{"compound": "tetragonal AlScN2", "space_group": "P4/mmm", "system": "biaxially strained by -1.5% in the (100) plane", "method": "PBE", "lattice constant c [Å]": 4.283, "density [g/cm³]": 4.174, "mean distance to the nearest neighbour [Å]": 2.141, "shortest distance from Al to its first shell of neighbours [Å]": 2.141, "longest distance from Al to its first shell of neighbours [Å]": 2.155, "strain normal to the (100) plane [%]": 0.627}
{"compound": "tetragonal NiPtFe6", "space_group": "P4/mmm", "method": "PBEsol", "remark": "doubtful", "lattice constant c [Å]": 6.166}
{"compound": "trigonal Al2AsP", "space_group": "P3m1", "system": "biaxially strained by +1.5% in the (10-10) plane", "method": "PBE", "lattice constant c [Å]": 6.610, "density [g/cm³]": 2.935, "mean distance to the nearest neighbour [Å]": 2.426, "shortest distance from As to its first shell of neighbours [Å]": 2.457, "longest distance from As to its first shell of neighbours [Å]": 2.513, "strain normal to the (10-10) plane [%]": -0.907}
{"compound": "Nb3VSe4Te4", "space_group": "P3m1", "system": "+1% biaxial strain in the (10-10) plane", "method": "PBE+D3(BJ)", "lattice constant c [Å]": 25.52, "density [g/cm³]": 7.082, "mean distance to the nearest neighbour [Å]": 2.658, "shortest distance from Nb to its first shell of neighbours [Å]": 2.597, "longest distance from Nb to its first shell of neighbours [Å]": 2.778, "strain normal to the (10-10) plane [%]": -0.590}
{"compound": "tetragonal Ag2KPS4", "space_group": "I-42m", "system": "biaxially strained by +2% in the (100) plane", "method": "PBEsol", "lattice constant c [Å]": 8.444, "density [g/cm³]": 3.858, "mean distance to the nearest neighbour [Å]": 2.308, "shortest distance from Ag to its first shell of neighbours [Å]": 2.515, "longest distance from Ag to its first shell of neighbours [Å]": 2.593, "strain normal to the (100) plane [%]": -2.165, "measured": "unstrained Ag2KPS4 (I-42m): a = 6.598, c = 8.155 Å (single crystal, 293 K, single-crystal X-ray diffraction)"}
{"compound": "AlBN2", "space_group": "P-6m2", "method": "PBE+D3(BJ)", "remark": "doubtful", "lattice constant c [Å]": 6.849}
{"compound": "ferroelectric NbLiO3", "space_group": "R3c", "system": "biaxially strained by -0.5% in the (10-10) plane", "method": "PBEsol", "lattice constant c [Å]": 13.74, "density [g/cm³]": 4.705, "mean distance to the nearest neighbour [Å]": 1.913, "shortest distance from Li to its first shell of neighbours [Å]": 2.036, "longest distance from Li to its first shell of neighbours [Å]": 2.242, "strain normal to the (10-10) plane [%]": 0.334, "measured": "unstrained NbLiO3 (R3c): a = 5.148, c = 13.863 Å (297 K), density 4.65 g/cm³ (congruent composition)"}
{"compound": "tetragonal CrB", "space_group": "I41/amd", "system": "-0.5% uniaxial strain along [100]", "method": "PBEsol", "lattice constant c [Å]": 15.55, "density [g/cm³]": 6.433, "mean distance to the nearest neighbour [Å]": 1.951, "shortest distance from B to its first shell of neighbours [Å]": 1.765, "longest distance from B to its first shell of neighbours [Å]": 1.770, "measured": "unstrained CrB (MoB type (low-temperature modification), I41/amd): a = 2.94, c = 15.72 Å; unstrained CrB (tetragonal, I41/amd): density 6.14 g/cm³ (theoretical density)"}
{"compound": "rhombohedral AlGaIn2O6", "space_group": "R3", "system": "biaxially strained by +3% in the (11-20) plane", "method": "PBEsol", "lattice constant c [Å]": 14.47, "density [g/cm³]": 6.237, "mean distance to the nearest neighbour [Å]": 1.970, "shortest distance from O to its first shell of neighbours [Å]": 1.889, "longest distance from O to its first shell of neighbours [Å]": 2.360, "strain normal to the (11-20) plane [%]": -2.503}
{"compound": "tetragonal PbZnAg2S4", "space_group": "I-42m", "system": "biaxially strained by +1.2% in the (100) plane", "method": "PBE", "lattice constant c [Å]": 12.15, "density [g/cm³]": 5.224, "mean distance to the nearest neighbour [Å]": 2.450, "shortest distance from S to its first shell of neighbours [Å]": 2.380, "longest distance from S to its first shell of neighbours [Å]": 2.609, "strain normal to the (100) plane [%]": -1.774}
{"compound": "δ-SnAu", "system": "-2% [11-20] uniaxial strain", "method": "r2SCAN", "lattice constant c [Å]": 5.614, "density [g/cm³]": 11.41, "mean distance to the nearest neighbour [Å]": 2.841, "shortest distance from Au to its first shell of neighbours [Å]": 2.807, "longest distance from Au to its first shell of neighbours [Å]": 2.880, "mean transverse strain [%]": 0.871, "measured": "unstrained SnAu (NiAs type, P63/mmc): density 11.6 g/cm³; unstrained SnAu (δ, P63/mmc): a = 4.323, c = 5.517 Å"}
{"compound": "hexagonal MoHfN2", "space_group": "P-6m2", "system": "biaxially strained by -0.8% in the (10-10) plane", "method": "PBEsol", "lattice constant c [Å]": 5.720, "density [g/cm³]": 11.86, "mean distance to the nearest neighbour [Å]": 2.179, "shortest distance from Mo to its first shell of neighbours [Å]": 2.147, "longest distance from Mo to its first shell of neighbours [Å]": 2.156, "strain normal to the (10-10) plane [%]": 0.530}
{"compound": "InVO4", "space_group": "I41/a", "system": "+1.5% uniaxial strain along [110]", "method": "PBEsol", "lattice constant c [Å]": 10.86, "density [g/cm³]": 5.813, "mean distance to the nearest neighbour [Å]": 1.816, "shortest distance from V to its first shell of neighbours [Å]": 1.726, "longest distance from V to its first shell of neighbours [Å]": 1.743, "mean transverse strain [%]": -0.659, "measured": "unstrained InVO4 (phase not stated): density 4.61 g/cm³ (crystalline phase)"}
{"compound": "hexagonal Co3ZrB2", "space_group": "P6/mmm", "system": "+1% [11-20] uniaxial strain", "method": "PBEsol", "lattice constant c [Å]": 2.977, "density [g/cm³]": 7.964, "mean distance to the nearest neighbour [Å]": 2.164, "shortest distance from B to its first shell of neighbours [Å]": 2.038, "longest distance from B to its first shell of neighbours [Å]": 2.043, "mean transverse strain [%]": -0.316, "measured": "unstrained Co3ZrB2 (P6/mmm): a = 4.863, c = 3.043 Å (diffraction)"}
{"compound": "α-Si3N4", "system": "biaxially strained by -1.5% in the (10-10) plane", "method": "PBEsol", "lattice constant c [Å]": 5.549, "density [g/cm³]": 3.227, "mean distance to the nearest neighbour [Å]": 1.720, "shortest distance from Si to its first shell of neighbours [Å]": 1.710, "longest distance from Si to its first shell of neighbours [Å]": 1.744, "strain normal to the (10-10) plane [%]": 1.012, "measured": "unstrained Si3N4 (α, P31c): a = 7.748, c = 5.618 Å (298 K), density 3.2 g/cm³ (ceramic, hot pressed)"}
{"compound": "tetragonal Ca2BaPAs", "space_group": "P4mm", "system": "biaxially strained by +0.8% in the (100) plane", "method": "PBE", "lattice constant c [Å]": 7.288, "density [g/cm³]": 2.890, "mean distance to the nearest neighbour [Å]": 2.884, "shortest distance from P to its first shell of neighbours [Å]": 2.759, "longest distance from P to its first shell of neighbours [Å]": 3.057, "strain normal to the (100) plane [%]": -0.457}